DFT results

compound & symmetry & system & functional & remark & net moment [μB/atom] & experiment \\
\hline
V$_4$Fe$_5$Ga intermetallic & P4/mmm & - & MS-PBEl & - & 0.24 & - \\
Pd$_2$Ni$_3$ intermetallic & R$\bar{3}$m & (10$\bar{1}$1) facet, 4.5 Å film & vdW-DF2 & - & 0.52 & - \\
CoPtCuAl$_5$ intermetallic & P4mm & (110) facet, 4.0 Å film & r2SCAN+rVV10 & - & 0.14 & - \\
MnNi$_2$Cu intermetallic & I4/mmm & (100) facet, 7.2 Å film & DFT (PBEsol) & - & 1.13 & - \\
CdCoOS & - & (100) film, about 11 Å thick (on the ordered crystal's own axes), with Pb for the outermost Cd & BEEF-vdW & doubtful: the cells may differ in a second way, such as a distortion that only some of them made, so their differences needn't come from the stated change & 0.48 & - \\
ilmenite-type NiTiO$_3$ & - & - & LDA+U & not the ground state & 0.40 & saturation moment per atom 0.446 μB (in a saturating field, 1.5 K, pulsed-field magnetisation) \\
Na2Li2IrO4 & C2/m & (001) surface, 18.0 Å film & DFT (PBEsol) & - & 0.11 & - \\
scandium iron silicide ScFe$_4$Si$_2$ & P4$_2$/mnm & (001) facet, 7.4 Å film & r2SCAN meta-GGA & - & 1.29 & - \\
HoSI & Pmmn & - & optPBE-vdW & - & 1.33 & - \\
MgMnF4 & C2/c & (110) surface, 9.2 Å film & WC & - & 0.83 & - \\
Co$_{10}$Ni$_3$Pt$_3$ intermetallic & Imm2 & - & r2SCAN meta-GGA & - & 1.39 & - \\
GdPdTl & P-62m & (10-10) surface, 13.3 Å film & r2SCAN meta-GGA & - & 2.48 & - \\
HfVO4 & P21/c & (001) surface, 14.6 Å film & HSE06 hybrid DFT & - & 0.17 & - \\
Mn2FeCoAl2 & P4mm & - & DFT (PBEsol) & - & 0.61 & - \\
TbNi₂P₂(100) surface & I4/mmm, No. 139 & 7.7 Å film & DFT (PBEsol) & - & 1.19 & - \\
Ti2Cu3Al & P63/mmc & (10-10) surface, 4.3 Å film & DFT (PBEsol) & - & 0.37 & - \\
lanthanum cobalt nickel phosphide LaCoNiP$_2$ & I$\bar{4}$m2 & (100) facet, 7.6 Å film & HSE06 hybrid DFT & - & 0.33 & - \\
cesium nickel sulfide Cs$_2$Ni$_3$S$_4$ & Fmmm & (110) facet, 7.6 Å film & r2SCAN+rVV10 & - & 0.15 & - \\
CoNiCu2 & R3m & (11-20) surface, 7.4 Å film & HISS & - & 0.74 & - \\
HfZrVN3 & Imm2 & (010) surface, 6.7 Å film & DFT (PBEsol) & - & 0.01 & - \\
LiGdO2 & Pnma & - & PBEsol+SOC & - & 1.74 & - \\
VRuIrGa intermetallic & F$\bar{4}$3m & (110) facet, 4.2 Å film & BEEF-vdW & - & 0.00 & - \\
Mn$_2$Fe$_3$Pd intermetallic & C2/m & (010) facet, 3.5 Å film & DFT (PBEsol) & - & 2.80 & - \\
vanadium chromium gallium selenide V$_2$Cr$_2$GaSe$_8$ & Imm2 & (110) facet, 10.1 Å film & r2SCAN+rVV10 & - & 0.69 & - \\
CoAg intermetallic & P3m1 & (11$\bar{2}$0) facet, 8.1 Å film & rev-vdW-DF2 & - & 0.86 & - \\
MnNiCd6 & P4/mmm & - & DFT (PBEsol) & - & 0.44 & - \\
zirconium molybdenum oxide ZrMoO$_4$ & I4$_1$/amd & (110) facet, 5.3 Å film & r2SCAN meta-GGA & - & 0.33 & - \\
TiCo2Ge & Fm-3m & (110) surface, 6.1 Å film & DFT (PBEsol) & - & 0.04 & - \\
MnFeAu$_4$Pd$_3$ intermetallic & Cm & - & TASK & - & 0.93 & - \\
Fe$_4$Al$_3$ intermetallic & - & (001) film, about 10 Å thick ({100} on the underlying cubic axes), with Si for the outermost Al & r2SCAN meta-GGA & - & 1.43 & - \\
Sr3HfFeRuO9 & P3m1 & - & HSE06 hybrid DFT & - & 0.27 & - \\
scandium vanadium oxide ScVO$_3$ & R$\bar{3}$ & (11$\bar{2}$0) facet, 7.7 Å film & HSE06 hybrid DFT & - & 0.40 & - \\